Compound & Space group & Case & Functional & Remark & Theoretical energy gap [eV] & measured \\
\hline
LiCuAl2Te4 & I-4 & - & HSE06 & - & 2.6 & - \\
RhScTe & F4̄3m, cubic & - & r2SCAN+rVV10 & - & 0.9 & - \\
Ca₃MoO₆ & P2₁/c, monoclinic & - & HSE06 & - & 3.8 & - \\
AsScTi & I4/mmm, tetragonal & no spin & r2SCAN & - & 0.0 & - \\
BaF₆Se & P1, triclinic & - & HSE06 & - & 6.3 & - \\
Lu₂MgS₄ & Pnma, orthorhombic & - & HSE06 & - & 2.8 & - \\
BeCd₈Mg₃Te₁₂ & P1, triclinic & - & HSEsol & - & 2.1 & - \\
As₇AuIn₃₂P₂₄ & Cmm2, orthorhombic & - & HSE06 & - & 0.6 & - \\
AsCaK & P4/nmm, tetragonal & - & HSE06 & - & 2.1 & - \\
FeS₁₆Se₁₅Y₁₆ & P1, triclinic & - & HSE06 & - & 0.0 & - \\
Bi₇O₁₈Ta₃ & P1, triclinic & - & HSE06 & - & 3.7 & - \\
Ca2RhZn3 & R-3m & - & r2SCAN+rVV10 & - & 0.0 & - \\
BaLu₂₄O₄₈Sr₁₁ & Imm2, orthorhombic & - & r2SCAN & - & 3.4 & - \\
AgGe₁₆O₄₈Sn₇ & C2, monoclinic & - & HSE06 & - & 1.8 & - \\
Ba₁₆MnO₃₂Zr₇ & P4/mmm, tetragonal & - & r2SCAN0 & - & 3.9 & - \\
BaAgScTe3 & Cmcm & - & r2SCANh & - & 1.2 & - \\
GaHo₃S₆ & Cmc2₁, orthorhombic & - & HSE06 & 4f levels left out & 3.0 & band gap 3.03 eV (powder, optical absorption edge) \\
Li₂MgO₄Zr & I4̄m2, tetragonal & - & HSE06 & - & 4.7 & - \\
InSbSe & Pm & - & HSE06 & - & 1.3 & - \\
HgSb4Te7 & P-3m1 & - & HSE06 & - & 0.1 & - \\
Cd₃O₄Zn & Pmn2₁, orthorhombic & - & r2SCAN & - & 0.3 & Cd3O4Zn (alloy, Fm-3m): optical gap 2.8 eV \\
CaCuVO4 & Cmcm & - & HSE06 & - & 2.5 & - \\
ScSnTi₂ & Cmcm, orthorhombic & no spin & r2SCAN+rVV10 & - & 0.0 & - \\
Ge₇In₁₆PbTe₃₂ & I4̄, tetragonal & - & HSEsol & - & 1.0 & - \\
anti-K2NiF4-type Ca₄OSb₂ & - & - & HSE06 & - & 1.6 & - \\
La2Ga2Si & Cmcm & - & r2SCAN+rVV10 & - & 0.0 & - \\
AgP₂Te₆V & P1, triclinic & - & r2SCAN+rVV10 & - & 0.3 & - \\
luzonite-type Ga₃InP₄ & P4̄3m, cubic & - & HSE06 & - & 2.0 & - \\
CaMg₇O₆₄Zn₅₆ & Cm, monoclinic & - & r2SCAN & - & 1.6 & - \\
GeSi₇ & P4̄3m, cubic & start: r²SCAN & GW (G0W0 from r2SCAN) & - & 1.1 & - \\
Pb₂Rb₂Te₃ & I2₁3, cubic & - & HSE06 & - & 1.7 & - \\
BrPbS & C2/m, monoclinic & - & HSE06 & - & 2.0 & - \\